{"compound": "BaSi6N8", "space_group": "Imm2", "system": "under biaxial strain of -1% in the (100) plane", "method": "HSE06@PBE", "computed smallest direct gap [eV]": 5.027}
{"compound": "matlockite (PbFCl)", "system": "under biaxial strain of +1.5% in the (001) plane", "method": "HSE06@PBE", "computed smallest direct gap [eV]": 4.507, "experiment": "unstrained PbFCl (P4/nmm): optical gap 4.59 eV (single crystal, transmission edge)"}